DFT results

Calculations on TlIn4Al5F30 (P-1, triclinic) with HSE06 hybrid DFT yield a computed band gap with spin-orbit coupling of 6.04 eV.
With HSE06 hybrid DFT, we obtain for Ga8Ti8O27S (P1, triclinic) a computed band gap with spin-orbit coupling of 4.13 eV, a density of 4.04 g/cm³ and an energy above competing phases of 102 meV/atom.
Calculations on K8PdTa7O23F (P4mm, tetragonal) with r2SCANh yield a computed band gap with spin-orbit coupling of 1.45 eV, a density of 6.85 g/cm³ and an energy above competing phases of 37 meV/atom.
Calculations on Li2TlCa4InO8 (P2) with HSE06 hybrid DFT yield a computed band gap with spin-orbit coupling of 3.36 eV.
Calculations on Ga13Al14Ge2As27 (R3, rhombohedral) with HSEsol yield a computed band gap with spin-orbit coupling of 1.13 eV, a density of 4.56 g/cm³ and an energy above competing phases of 26 meV/atom.
With HSE06 hybrid DFT, we obtain for W12O35S (P4mm, tetragonal) a computed band gap with spin-orbit coupling of 1.60 eV, a density of 6.55 g/cm³ and an energy above competing phases of 45 meV/atom.
Calculations on Dy10TiSi9O34 (Cm) with HSE06 hybrid DFT (remark: 4f levels left out) yield a computed band gap with spin-orbit coupling of 4.89 eV.
With HSE06 hybrid DFT, we obtain for ordered Mg4.5Hg0.5Al2Se8 (P-3m1, trigonal) a computed band gap with spin-orbit coupling of 0.88 eV.
Calculations on ordered Cs2Ba0.5Sr0.5ThO4 (C2/m, monoclinic) with HSE06 hybrid DFT yield a computed band gap with spin-orbit coupling of 3.44 eV.
With HSE06 hybrid DFT, we obtain for TiSn7O16 (Immm) a computed band gap with spin-orbit coupling of 3.39 eV.
With HSE06 hybrid DFT, we obtain for Mg12SbTe10I (P-4m2, tetragonal) a computed band gap with spin-orbit coupling of 1.98 eV.
Calculations on W8Sb16O47S (P1, triclinic) with r2SCANh yield a computed band gap with spin-orbit coupling of 1.99 eV and an energy above competing phases of 18 meV/atom.
With HSE06 hybrid DFT, we obtain for Mg30HgZnSe31 (P4mm, tetragonal) a computed band gap with spin-orbit coupling of 2.54 eV.
With HSE06 hybrid DFT, we obtain for BiNb7Mo4O32 (P1, triclinic) a computed band gap with spin-orbit coupling of 2.68 eV, a density of 4.73 g/cm³ and an energy above competing phases of 51 meV/atom.
With HSE06 hybrid DFT, we obtain for Ca4Y4Mn3SnNb4O24 (P1, triclinic) a computed band gap with spin-orbit coupling of 2.44 eV.
Calculations on Mg24IrMo6ReN32 (Cm, monoclinic) with r2SCANh yield a computed band gap with spin-orbit coupling of 1.24 eV, a density of 4.05 g/cm³ and an energy above competing phases of 37 meV/atom.
With r2SCANh, we obtain for Cu15IrB16Se16S16 (P1, triclinic) a computed band gap with spin-orbit coupling of 1.30 eV, a density of 5.21 g/cm³ and an energy above competing phases of 59 meV/atom.
With HSE06 hybrid DFT, we obtain for CaMg9Si10As20 (C2, monoclinic) a computed band gap with spin-orbit coupling of 1.74 eV.
With r2SCANh, we obtain for Cu4Mg8Al3SiSe16 (P-42m, tetragonal) a computed band gap with spin-orbit coupling of 1.21 eV, a density of 3.94 g/cm³ and an energy above competing phases of 63 meV/atom.
Calculations on Cs3K9B24O40Br4 (Cm) with HSE06 hybrid DFT yield a computed band gap with spin-orbit coupling of 6.32 eV.
With HSE06 hybrid DFT, we obtain for NaAgMgZnGa2S6 (C2, monoclinic) a computed band gap with spin-orbit coupling of 2.79 eV and an energy above competing phases of 51 meV/atom.
With HSE06 hybrid DFT, we obtain for Li12Ca6PbSi5S24 (P222, orthorhombic) a computed band gap with spin-orbit coupling of 2.72 eV.
With HSE06 hybrid DFT, we obtain for Cu4Ga3AlTe8 (P-4) a computed band gap with spin-orbit coupling of 1.27 eV. Experiment gives CuAl0.25Ga0.75Te2 (alloy, I-42d) a band gap of 1.34 eV (nanostructure).
With HSE06 hybrid DFT, we obtain for PbSn32S7F48 (R3) a computed band gap with spin-orbit coupling of 1.10 eV.